Simulation summary

We ran DFT (PBEsol) on TiWCrC3 (space group P3m1) and found that its volume is 10 Å³/atom.

We ran MACE-MPA-0 (machine-learned potential) on chalcostibite copper antimony disulphide (space group Pnma) ([010] axis strained by -2.4%, remaining dimensions unchanged) (remark: without LO-TO splitting) and found that its top optical phonon is 309 cm-1. As measured, CuSbS2 (chalcostibite, Pnma) has a highest zone-centre phonon of 335 cm⁻¹ (film, Raman).

We ran r2SCAN meta-GGA on HgZnSe2 (space group Cm) and found that its mean electron mass is 0.04 m_e.

When Na2AlI3 (space group Immm) is calculated with DFT (PBEsol), the energy of formation is -1.0 eV/atom.